Simulation summary

r²SCAN run on hafnium germanide Hf2Ge in I4/mcm, #140, (110) in-plane biaxial strain of +1.6%, no out-of-plane cell relaxation finished: strain energy per atom = 10.04 meV per atom, mean in-plane stress σ∥ (positive = tensile) = 5.043 GPa
GGA-PBEsol run on Au2MgZn intermetallic in P4/mmm, #123 finished: average DOS within approximately ±0.2 eV of the Fermi level = 0.241 states/eV per atom, average band velocity magnitude at EF = 12.85 10⁵ m/s
GGA-PBEsol run on manganese(II) oxide in R-3m, #166 finished: largest on-site spin moment = 3.977 μ_B [lab value: ordered moment 4.45 μB (AF rB1 (rhombohedrally distorted B1), for Mn)]
HSE06 run on indium niobate in P2/c, #13, (001) plane strained biaxially by +2% finished: calculated band gap = 4.76 eV
LDA run on VZrS2Se2 in P-3m1, #164 (remark: doubtful: the average over energy may be far from the value at the Fermi level itself, and can even change the other way) finished: average DOS within approximately ±0.2 eV of the Fermi level = 0.392 states/eV per atom, electron spin polarization in an energy window around EF = 27.67 %
SevenNet-l3i5 (machine-learned potential) run on potassium indium selenide KInSe2 in R-3m, #166 finished: c44 = 14.70 GPa, ν_VRH = 0.302, longitudinal sound velocity vl (polycrystalline) = 3.419 km/s, transverse sound velocity vt of the polycrystalline aggregate = 1.820 km/s, Debye temperature from elastic constants = 199.0 K
GGA-PBEsol run on HfCo2Sn intermetallic in P42/mmc, #131, alternating spin-up and spin-down (110) planes finished: mean atomic volume = 14.7 Å³ per atom [lab value: HfCo2Sn (Fm-3m): volume 15.03 Å³/atom (diffraction)]
MACE-MPA-0 (machine-learned potential) run on Na5CuO2Te in P4/mmm, #123, applied [100]–[001] shear of +3.6% finished: strain energy per atom = 0.969 meV per atom, shearing stress = 0.402 GPa
v2-sregTM run on Co5Ni intermetallic in Cmmm, #65, uniaxial strain ∥ [100]: +1.6% finished: magnetic moment per atom = 1.55 μ_B/atom
TASK run on Al5Ga3N8 in C222 finished: median energy of optical excitations = 10.70 eV
MACE-MPA-0 (machine-learned potential) run on Co3PdNi2 intermetallic in P3m1, #156 finished: Hill shear modulus = 97.97 GPa, VRH Young's modulus = 252.0 GPa, c11 = 344.8 GPa, c12 = 141.2 GPa, c13 = 105.8 GPa, c33 = 373.7 GPa
r²SCAN run on cesium copper carbide CsCuC2 in P42/mmc, #131 finished: formation energy per atom = 0.16 eV atom⁻¹